First-principles data

ordered Hf0.75Ti0.25S2 (space group No. 10), Vac_{S}^{×} (site 1 of 3), periodic cell with 24 atoms
functional: rev-vdW-DF2
calculated maximum gap around the Fermi energy: 1.101 eV
calculated E_LUMO − E_HOMO: 0.000 eV

PbSiGe2 (space group No. 8), (010) surface, slab thickness = 4.2 Å
functional: r2SCAN meta-GGA
calculated band gap E_g: 0.49 eV

MoCrW2O12 (space group No. 8), two-dimensional structure, thickness of 2 layers
functional: rVV10
remark: doubtful
cleavage energy: 0.47 J/m^2

B1 strontium sulfide, (110) surface, slab thickness = 10.7 Å
functional: PBE0@PBE
calculated band gap E_g: 3.64 eV
lab value: bulk SrS (Fm-3m): band gap = 4.32 eV (an indirect gap, at an unstated temperature)

PtAg (space group P-6m2), (11-20) surface, 8.4 Å film
functional: PBEsol+SOC
work function Φ: 4.61 eV

GaSe (space group P-6m2), sheet, 2 layers
functional: r2SCAN meta-GGA
ionization potential (IP): 5.72 eV
lab value: GaSe (P-6m2): ionisation energy = 5.4 eV (ultraviolet photoemission in ultrahigh vacuum)

GaIn2Sc3N6 (space group No. 10)
functional: DFT (PBEsol)
volume: 11.4 A^3/atom

rock-salt indium monoselenide (space group No. 225)
functional: DFT (PBE)
D(E) averaged from about 0.2 eV below to about 0.2 eV above E_F: 0.514 states/eV per atom
⟨v_F⟩: 8.179 10⁵ m/s